1. SbO2At [Cmcm], +2% biaxial strain in the (001) plane, other dimensions held: r2SCAN+D3(BJ) wavenumber of the lowest-lying optical phonon at the Brillouin zone centre (negative if imaginary) -37.35 cm⁻¹
2. GaSbO4 [F-43m]: MACE-MPA-0 (machine-learned potential) polycrystalline longitudinal elastic wave velocity vl 5.916 km/s, isotropic aggregate VS 2.466 km/s, θD from the mean sound velocity 279.4 K
3. Ba3SrNb2O9 [P-3m1], +1.2% biaxial strain parallel to (0001): PET-OMat-S+D3(BJ) (machine-learned potential) V/N 16 Å3/atom [expt.: unstrained Ba3SrNb2O9 (P63/mmc): volume = 16.33 Å³/atom (diffraction)]
4. CsClF6 [R-3m]: DFT (PBEsol) (remark: without LO-TO splitting) highest phonon wavenumber at q = 0 (without LO–TO splitting) 604 cm⁻¹
5. CsO3I [R3m]: DFT-LDA V/N 17 Å3/atom [expt.: volume = 20.37 Å³/atom (296 K, diffraction)]
6. CsBr2 [C2/m]: HSE06 hybrid DFT calculated minimum vertical band gap 2.772 eV
7. CuZr2 [C2/m], at 5 GPa: DFT (PBEsol) V/N 18 Å3/atom [expt.: CuZr2 (I4/mmm) at ambient pressure: volume = 19.33 Å³/atom (diffraction)]
8. PdPtH6 [R-3], -0.8% biaxial strain in the (10-10) plane: DFT-LDA electronic DOS in a window of about ±0.2 eV centered on the Fermi energy 0.134 states/eV per atom, energy relative to the unstrained structure 0.092 meV/atom, half-trace of the in-plane stress tensor (compression negative) -0.439 GPa
9. NaIn2I3 [Immm]: PBE0 calculated band gap 2.8 eV
10. MnRuNiGa [I-4m2]: r2SCAN meta-GGA unit-cell parameter a 4.164 Å, lattice constant c 5.887 Å, theoretical density 9.255 g/cm^3, mean NN distance 2.549 Å, average distance from Ru to its 8 nearest neighbors 2.550 Å
11. RbRhTe2 [P-3m1]: QSGW calculated band gap 1.3 eV
12. La2PtGa [P4/mmm]: r2SCAN meta-GGA V/N 26 Å3/atom
13. CuMg2As2O8 [P-1]: DFT (PBEsol) magnetic moment per atom 0.1 Bohr magnetons per atom
14. RbBe2BO3F2 [R32]: r2SCAN meta-GGA (remark: without LO-TO splitting) highest phonon wavenumber at q = 0 (without LO–TO splitting) 1305 cm⁻¹
15. CdBe5S5Se [P3m1]: optB86b-vdW calculated minimum vertical band gap 1.764 eV
16. BaCaZnBiAs [Cmc21]: r2SCAN meta-GGA max. Γ phonon freq. (computed cell) 212.9 cm⁻¹